ScRh3Si7 (R-3c): theory against experiment

Density. Calculations give 5.69 g/cm³ with r²SCAN. In the lab it is 5.706 g/cm³ (from lattice constants, X-ray diffraction).

Volume. Calculations give 14.59 Å³/atom with r²SCAN. Measurements give 14.56 Å³/atom (diffraction).

Lattice constant c. Calculations give 19.63 Å with r²SCAN. Measurements give 19.691 Å (diffraction).

Lattice constant a. Calculations give 7.528 Å with r²SCAN. Experiment gives 7.506 Å (X-ray diffraction).